DFT results

Crystal	Symmetry	Case	expt.	Theory	Remark	Result
RuAl	Pm-3m	free-standing 1.04 nm thick (100) film, 7 atomic layers, both faces Al-terminated, with 5.6 O atoms/nm² adsorbed in an ordered layer on the top face, 300 K, current along [011]	-	RPBE on rescaled r2SCAN geometries	not checked against measurements	ballistic electrical conductance per unit width with a rigid -0.2 eV shift of the Fermi level 11.6 G₀/nm; ballistic electrical conductance per unit width with a rigid -0.1 eV shift of the Fermi level 10.5 G₀/nm; ballistic electrical conductance per unit width with a rigid +0.1 eV shift of the Fermi level 8.41 G₀/nm; ballistic electrical conductance per unit width with a rigid +0.2 eV shift of the Fermi level 7.63 G₀/nm
a free-standing (111) film of 5 cation layers cut from polar orthorhombic (Pca21) Hf0.5Zr0.5O2	-	polar axis c, Hf and Zr in alternate planes, with 1 HF taken up on each face per 45 Å² cell	-	r2SCAN+rVV10	the same calculation in HSE06 missed its lab check; sensitive to the arrangement of H; the k-mesh can miss a band edge	ionisation energy from the bulk band edge (polarisation's positive face) 7.13 eV; bulk-referenced IP on the negative side of the polarization 8.63 eV
Cu3Au-type ZrPt3	-	-	a = 3.99 Å (diffraction)	DFT (r2SCAN)	-	unit cell dimension a 4.022 Å
TiN (100), bare	-	reaction Ru(EtCp)(dmpd) → Ru(EtCp)* + dmpd* (Ru(EtCp)(dmpd) = (2,4-dimethylpentadienyl)(ethylcyclopentadienyl)ruthenium) at a full inhibitor layer of pyridine (bound by pyridine → C5H4N* + ½ H2; 4.5 per nm²), less one molecule per cell,, in-plane cell area 1.78 nm²	-	optB88-vdW//r2SCAN+rVV10	not checked against measurements; a structure isn't fully relaxed; from a constrained structure, not a true saddle	transition-state energy referenced to the reactants at infinite separation 6.31 eV; inhibitor-induced shift in transition-state energy (inhibited minus uninhibited surface, each at its best site) 6.32 eV
gaseous MoCl4I⁻	-	anion of: tetrachloroiodomolybdenum	-	ωB97M-V//ωB97X-D3(BJ)	-	spin degeneracy of the electronic ground state 3
3-atom cobalt nucleus on the surface of monolayer WS2	-	no reaction with the surface	-	rev-vdW-DF2	the same calculation in r2SCAN+rVV10 missed its lab check; rests on an intact structure that is metastable against reacting with the surface	energy of the heaped or upright form less the flat-lying form 0.32 eV
4H-silicon carbide	P63mc, No. 186	Pd substitutional on Si, at the h site of Si, total magnetic moment 0 μ_B for q = +2 and 1 μ_B for q = +1	-	hybrid DFT (HSE06)	such energies were too low in their lab check	E_em for electron capture at q = +2 (vertical, if radiative) 2.50 eV; vertical excitation energy from the defect level to the CBM, initial charge state +1 3.06 eV; vertical PL energy, valence band hole captured by the defect at q = +1 0.08 eV; E_abs for hole photoemission to the valence band from q = +2 (vertical) 0.64 eV
substitution step from [MoO2(OH)2(H2O)] + H2O2 to [MoO2(O2)(H2O)2] + H2O in water	-	ligand, in any protonation state: peroxide	-	r2SCAN-D4/SMD//B3LYP-D4 with no outer waters	not checked against measurements, and ωB97M-V/SMD's mean absolute error on binding constants is 8.1 log units	log K_eq at 25 °C 2.7
TaN	P-6m2	free-standing 0.46 nm diameter [10-10] nanowire, 8 atoms per repeat, as Ta4N4, 300 K, current along the wire	-	PBEsol + non-self-consistent spin-orbit coupling on rescaled r2SCAN geometries	not checked against measurements; partly reconstructed from the ideal cut	ballistic conductance at E − E_F = -0.2 eV 0.0185 G₀; ballistic conductance at E − E_F = -0.1 eV 0.0004 G₀; ballistic conductance at E − E_F = +0.1 eV 0.0009 G₀; ballistic conductance at E − E_F = +0.2 eV 0.0418 G₀
gaseous N,N'-dimethyl-2,4-pentanediimine (enamine) (Hnacnac)	-	N atom (bonded to H and 2 C; donating an H bond to N), in the isolated-molecule limit	-	PBEsol ΔSCF on r2SCAN+rVV10 geometries	-	N 1s ionization potential (IP, relative to vacuum, aligned to one experimental line) 404.46 eV; ΔBE(N 1s) vs. gas-phase NH3 (reference N bonded to 3 H) -1.06 eV
the gas-phase ion-pair formation e⁻ + BH(NH2) → BH⁺ + NH2⁻ + e⁻	-	-	-	ωB97M-V//ωB97X-D3(BJ)	not checked against measurements	0 K thermochemical threshold energy 14.08 eV
F at the coincidence interface of Rh(111) with O-terminated α-quartz SiO2(0001)	-	substituting on the most compressed Rh site, one solute atom per 0.81 nm², matched at 13:4 surface cells, rotated by 13.9°, SiO2 strained by -1.5% and -1.5%	-	DFT (r2SCAN)	not checked against measurements; an idealized interface, with no sites tried inside the SiO2; a lower, rearranged form isn't counted; the solute relaxes over 1 Å off that site	dopant or impurity segregation energy, bulk Rh substitutional site as zero (negative if trapped) -2.06 eV
gaseous CF3CO	-	name: trifluoroacetyl radical	-	ωB97M-V//ωB97X-D3(BJ)	-	adiabatic ionization energy (AIE) 8.55 eV; adiabatic electron affinity (EA_a) 1.60 eV
gas-phase dissociation Mo(iPrCp)2H2 → Mo(iPrCp)H2 + iPrCp	-	-	-	r2SCAN-D4//ωB97X-D3(BJ)	not checked against measurements	bond dissociation energy D_0 4.76 eV
Heusler ScPd2In	Fm-3m, No. 225	-	-	RPBE + Boltzmann transport with electron-phonon scattering	the same calculation in r2SCAN missed its lab check on Hall coefficients for a constant mean free path; the lattice has imaginary phonons at 295 K in one or more functionals	weak-field ordinary Hall coefficient at 295 K 0.416 ×10⁻¹⁰ m³/C; phonon-limited μ_H(295 K) 2.3 cm²/(V s)
non-crystalline SiOₓ of composition x = 1.75 (Si40O70 cell)	-	reaction Si-O + HF → Si-F + H-O of one molecule with one Si-O bond, single 1.63 Å bond picked for low TS energy, attacked Si 4-fold coordinated by O, leaving O 2-fold coordinated by Si, bond angle at that O 119°	-	PBE0-D3(BJ) on r2SCAN+rVV10 geometries	not checked against measurements; the glass is a bond-switching model	initial-state energy (molecule next to the bond) referenced to the free gas and the bare glass -0.22 eV
MeSH adsorbed on fluorinated α-Al2O3(0001), with 15.3 bridging F per nm²	-	adsorbed without dissociation, 0.73/nm²	-	r2SCAN+rVV10	-	shortest non-bonded adsorbate S to surface Al distance 3.80 Å; largest change in sulfur-carbon bond length on adsorption 0.001 Å; largest change in carbon-hydrogen bond length on adsorption 0.001 Å; largest change in sulfur-hydrogen bond length on adsorption 0.000 Å
amorphous HfF4	-	reaction Hf* + 4 F* + 2 CH3OH(g) → Hf vacancy + HfF2(OCH3)2(g) + 2 HF(g) at a top Hf atom (originally bonded to 6 F), 1.39 nm² slab cell	-	r2SCAN+rVV10	this method missed its lab check on which materials etch; one site of one small amorphous model	overall energy of reaction per atom etched 3.80 eV
amorphous InGaZnO4	-	In atom (bonded to 5 O; 3.68 Å from the defect) at an O vacancy holding one H (charge -1; as H on metal; the missing O was bonded to 3 In and 1 Ga; nearest metals In at 1.6 Å, In at 1.8 Å, In at 2.2 Å, Zn at 3.5 Å and Ga at 3.6 Å)	-	DFT (r2SCAN)	such values missed their lab check, which had only other elements; a learned potential made the glass; metals trap two of the electrons, and in HSE06 such forms are almost never as stable as charge +1	C_Q(¹¹⁵In) -122 MHz; asymmetry parameter η of the electric field gradient tensor 0.68
the reaction Ru(C6H6)(chd)* → Ru(cyclo[CH2CHCHCHCHCH])(C6H6)* + H* on Ru(0001) precovered with 10.1 H per nm²	-	1.59 nm² cell, chd: 1,3-cyclohexadiene	-	r2SCAN+rVV10//rev-vdW-DF2	the same calculation in rev-vdW-DF2 missed its lab check on clean surfaces' barriers; the search may have missed a lower arrangement of the layer; any barrier to entering the layer is left out	energy of the activated complex relative to the reactant in the gas phase -0.54 eV
amorphous indium-gallium oxide (3:1 In:Ga)	-	In atom (with a share of the trapped electrons; neighbours O at 2.11, 2.12, 2.17 and 2.19 Å; nearest metal Ga at 2.91 Å; 2.16 Å from the defect) at an O vacancy (charge 0; the missing O was bonded to 2 In and 1 Ga; nearest metals Ga at 1.6 Å, In at 2.2 Å, In at 2.6 Å, Ga at 3.0 Å and In at 3.6 Å)	-	HSE06 on r2SCAN geometries	such values missed their lab check, which had only other elements; a learned potential made the glass	C_Q(¹¹⁵In) -159 MHz; asymmetry parameter η of the electric field gradient tensor 0.78
an isolated pair of neutral N and Y atoms	-	lowest electronic state found, relative to the separate atoms	-	scalar-relativistic r2SCAN	not checked against measurements	interaction potential at an internuclear distance of 0.15 Å 9086.1 eV; interaction potential at an internuclear distance of 0.2 Å 5303.6 eV; interaction potential at an internuclear distance of 0.25 Å 3426.2 eV; interaction potential at an internuclear distance of 0.3 Å 2275.1 eV; interaction potential at an internuclear distance of 0.35 Å 1554.1 eV; interaction potential at an internuclear distance of 0.4 Å 1093.9 eV
slab model of the orthorhombic Pca21 HfO2 (101) surface (free-standing, 8 cation layers)	-	1×2 slab, polar c axis, OH⁻ and H⁺ adsorbed on the positive and negative faces respectively, 1 of each per 73 Å² cell	-	one-shot HSE06 on r2SCAN+rVV10 orbitals and geometries	this method missed its lab check; sensitive to the arrangement of H; the k-mesh can miss a band edge	ionisation energy from the bulk band edge (polarisation's positive face) 6.93 eV; bulk-referenced IP on the negative side of the polarization 7.86 eV
bare Si(100) p(2×2) surface with tilted dimers	-	surface Si atom (bonded to 3 Si, and to Si of the adsorbate; 0.3 Å below the adsorbate-free surface's top heavy atom) beside reacted SiH3Cl (split into SiH3 (on Si) and Cl (on Si)), adsorbed at a surface density of 0.85 × 10¹⁴ per cm²	-	r2SCAN+rVV10	other products may be lower	shortest Si–Si bond length 2.36 Å; longest Si–Si bond length 2.41 Å; Si–Si bond length to the adsorbate 2.34 Å